We ran DFT-r2SCAN on 9M-barium iridium trioxide (remark: the magnetic order is undecided) and found that its magnetization M is 0.0 Bohr magnetons per atom. As measured, BaIrO3 (C2/m) has a net moment of 0.006 μB/atom (a weak ferromagnet's, saturated only at 20 T, at 5 K).
When tetragonal Mg2SnGeAs4 (#82) is calculated with strained cells' stresses (r2SCAN), the P-wave modulus (AMSET input) is 92 GPa.
We ran DFT-r2SCAN on cubic MgNbPd6 (#225) and found that its density is 10.36 g/cm³, its energy relative to competing phases is 29 meV atom⁻¹, its cohesive energy E_c is 4.59 eV per atom and its density of states at the Fermi energy is 0.23 per eV per atom.
When stannite copper magnesium tin sulfide is calculated with DD-r2SCANH with spin-orbit coupling, the calculated energy band gap is 1.5 eV. As measured, it has a band gap of 1.6 eV.
We ran HSEsol on tetragonal ordered Mg0.5Cd0.5Te (#115) and found that its magnetization M is 0.0 Bohr magnetons per atom.
We ran DFT-r2SCAN on orthorhombic CaYZn10 (#47) and found that its bulk elastic modulus is 82 GPa.
We ran DFT-r2SCAN on the monoclinic PtTe5(001) surface (#10) and found that its E_surf is 0.1 J m-2.
When tetragonal Ca2FeAlPO3 (#129) is calculated with r2SCAN+U, with PBEsol+U's ε∞, the maximum phonon frequency ω_max at Γ (with NAC) is 805 cm⁻¹.
We ran DFT-r2SCAN on the tetragonal Pt4Au5(411) surface (#139) and found that its E_vac − E_F is 5.5 eV.
When tetragonal FeTiSbO6 (#102) is calculated with r2SCAN+U+rVV10, the enthalpy of formation is -2.2 eV per atom.
When MgHg4Se5 (I-4m2) is calculated with r2SCAN+rVV10, the volume per atom is 28 Å3/atom.
We ran the Boltzmann equation for a metal (r2SCAN, scaled by Ziman's formula, with PBEsol's spin-orbit correction) on tetragonal ordered Hf0.5Ti0.5N (#123) and found that its electrical resistivity due to phonon scattering at 77 K in the Ziman approximation, using r2SCAN with any correction for spin-orbit interaction is 3.08 μΩ cm.
When kesterite Ag2ZnSiS4 is calculated with HSE06 with independent particles, the Abbe number from the HSE06 band structure is 16.7, the independent-particle optical dielectric constant from the HSE06 band structure is 5.38 and the linear absorption coefficient at a wavelength of 248 nm from HSE06 hybrid-functional bands is 41.71 per μm.
We ran vdW-DF-cx on tetragonal Zr2Zn (#139) and found that its volume per atom is 20 Å3/atom.
We ran DFT-r2SCAN on Ca4Bi2O9 (P-3c1) and found that its r2SCAN phonon thermal conductivity in the a direction at room temperature from Boltzmann transport theory is 6.07 W/m-K, its lattice thermal conductivity along the b axis at room temperature (BTE, r2SCAN) is 6.07 W/m-K, its κ_ph ∥ c (300 K, BTE, r2SCAN) is 5.23 W/m-K, its mean free path above which phonons carry half of the heat at room temperature (Boltzmann transport, r²SCAN) is 71.9 nm, its κ_L (avg., isotopically pure, 300 K, r2SCAN-BTE) is 5.83 W/m-K and its τ_4ph⁻¹/τ_tot⁻¹ for heat-carrying modes (r2SCAN-BTE, T = 300 K) is 3.3 %.
We ran DFT-r2SCAN on Ce4C2Cl5 (Immm) and found that its volume per atom is 24 Å3/atom.